Crystal, Space group, Case, experiment, Functional, Remark, Result
CoPt2Cu2, R3m, "(11-20) surface, 6.7 Å film", -, HSE06 hybrid DFT, -, calculated band gap 0.00 eV
As1 Ca1 K1, P4/nmm, "(100) facet, film 7.6 angstroms in thickness", -, HSE06 hybrid DFT, -, ionization potential 3.82 eV
Co3 Ge4, C2/m, -, -, DFT-LDA, -, calculated band gap 0.00 eV
Ba2 Ca1 O6 W1, C2/m, "(010) facet, film 5.9 angstroms in thickness", "bulk Ba2 Ca1 O6 W1 (I4/m): band gap = 3.6 eV (powder, diffuse reflectance)", HSE06 hybrid DFT, -, calculated band gap 3.78 eV
SrCa2In2As4, C2/m, -, -, MS1, doubtful: it includes the strain energy of another functional's geometry, energy of mixing from Sr3In2As4 and Ca3In2As4 in the C2/m structure 6.074 meV/atom
Ag2 Ge1 S3, Cc, -, -, DFT (PBEsol), -, shear modulus (Hill average) 16.62 GPa; Young's modulus (Hill average) 45.76 GPa; Poisson's ratio (Hill average) 0.377; longitudinal speed of sound in a polycrystal 4.122 km/s; transverse speed of sound in a polycrystal 1.833 km/s
Ge1 La1 Mn2 Si1, I4mm, "(100) facet, film 4.0 angstroms in thickness", -, PBEsol+DMFT, -, largest lasting moment of a d shell in the paramagnet 3.275 μB; largest instantaneous moment of a d shell 3.479 μB
ZrTiTa2Ge2, Cmcm, -, -, SOGGA11, -, volume 18.6 Å³ per atom
TiTa4Nb5, P4/mmm, -, -, PET-OMat-S (machine-learned potential), -, shear modulus (Hill average) 15.62 GPa; Young's modulus (Hill average) 45.41 GPa; elastic constant C11 208.9 GPa; elastic constant C12 140.9 GPa; elastic constant C13 143.2 GPa; elastic constant C33 199.0 GPa
Hf1 O8 Sn2 V1, Immm, -, -, HISS, -, volume 11.4 Å³ per atom
Ni2 Pt1 Zn3 Zr3, P31m, "neutral Zn antisite on the Ni site, 27-atom cell, μi = μi(pure element)", -, MACE-MPA-0 (machine-learned potential), -, formation energy 0.53 eV
Hf2 Ni1 Zr1, P4/mmm, -, -, WC, -, density of states within about 0.2 eV of the Fermi level 0.869 states/eV per atom; mean Fermi velocity 3.129 10⁵ m/s
Bi2 S4 Sr3 Te2, R-3m, "neutral S vacancy (next to 6 Sr), simulation box of 33 atoms", -, r2SCAN+D3(BJ), -, calculated widest gap near the Fermi level 1.061 eV; calculated gap between filled and empty levels 0.019 eV
Ba4 Cl1 Sb1 Te2, I4/mmm, "(100) facet, film 13.7 angstroms in thickness", -, r2SCAN+D3(BJ)-ATM, -, surface energy 0.37 J/m²
Ba1 La2 Mn1 S5, I4/mcm, "La-site Lu, on 1 of 8 sublattice sites", -, HSE06 hybrid DFT, not the ground state, calculated widest gap near the Fermi level 1.710 eV; calculated gap between filled and empty levels 1.710 eV; net spin moment of the cell 20 μB; largest spin moment on one atom 4.194 μB
Y2TeS, P63/mmc, "Se substituting for S, 1 in 8", -, r2SCAN+SOC, -, substitution energy 0.57 eV
epsilon-FeSi, -, "Fe-site Ge, on 1 of 16 sublattice sites", -, DFT-LDA, -, calculated gap between filled and empty levels 0.000 eV
Cd1 Mg3 O7 Zn3, R3m, "neutral Mg vacancy (site 1 of 3), simulation box of 42 atoms", -, DFT (PBEsol), "doubtful: the moment doesn't fit the electron count, so bands are partly filled on this k-mesh", calculated widest gap near the Fermi level 0.745 eV; calculated gap between filled and empty levels 0.000 eV
In1 Ru1 Zr1, -, "film with its surfaces parallel to the (010) planes, thickness ≈ 12 Å, indexed as {001} in the underlying tetragonal cell, Zn substituted for the outermost In", -, DFT (PBEsol), -, calculated band gap 0.00 eV
Ni5 Ta2, C2/c, "neutral Ni vacancy (11-fold site), Ni-rich environment, 28 atoms per supercell", -, TM, doubtful: it includes the strain energy of another functional's geometry, formation energy 2.03 eV
Br1 H4 P1, P4/nmm, "nanosheet, layer number N = 1", -, HSE06+D3, doubtful: two programs disagree under rVV10, height between the outermost atoms 2.784 Å
Ir1 Pt3, P4/nmm, "(100) facet, film 8.2 angstroms in thickness", -, MS-PBEl, -, density of states within about 0.2 eV of the Fermi level 1.627 states/eV per atom
Ge6 Mo5 Si6 W1, Amm2, -, -, r2SCAN meta-GGA, -, formation energy -0.23 eV per atom
Pb6 S5 Te1, C2/m, "(010) facet, film 12.8 angstroms in thickness", -, MACE-MPA-0 (machine-learned potential), -, surface energy 0.22 J/m²